PBE run on (0 1 0)-oriented ordered Mg0.5Zn0.5O surface (Cm), 6.5 Å film finished: calculated smallest direct gap = 2.174 eV [experiment: Mg0.5Zn0.5O (alloy, P63mc): band gap 4.5 eV (film)]
PBE run on Sb2SnTe4, neutral Sb_Sn in a sheet, 28-atom cell (remark: doubtful: the moment doesn't fit the electron count, so bands are partly filled on this k-mesh) finished: net spin moment of the cell = 0.647 μB, largest spin moment on one atom = 0.056 μB
PBEsol run on CMgPbSe (R3m), neutral C_Se, 28-atom cell finished: mean outward shift of the defect site's first shell of neighbours = -0.410 Å, largest shift of a host atom = 0.495 Å
PW91 run on (1 0 0)-oriented FeNi3 surface (I4/mmm), 7.0 Å film (remark: doubtful: it includes the strain energy of another functional's geometry) finished: surface energy = 2.5 J/m²
PBEsol run on rutile ruthenium dioxide, neutral C_i, 24-atom cell finished: largest shift of a host atom = 1.275 Å
PBE run on MoTi (Cmmm) finished: density of states within about 0.2 eV of the Fermi level = 1.211 states/eV per atom, mean Fermi velocity = 4.412 10⁵ m/s
PBE run on ordered Al0.5In1.5O3 (R3), neutral H_i, 40-atom cell finished: largest shift of a host atom = 0.240 Å
optB88-vdW run on BiSbSeTe2 (R3m), sheet, 1 layer (remark: doubtful) finished: ionization potential = 4.5 eV
PBEsol run on (1 1 0)-oriented Mo6W surface (C2/m), 12.9 Å film finished: surface energy = 3.4 J/m²
PBE run on MnP-type NiSi (Pnma), (001) surface, 8.3 Å film finished: work function = 4.4 eV [experiment: NiSi (Pnma): work function 4.84 eV]
HSE06@PBE run on Al3GaSe2S2, sheet finished: calculated band gap = 2.8 eV
r²SCAN run on ZrTiSi2 (Pmn21), (100) surface, 7.4 Å film finished: work function = 3.7 eV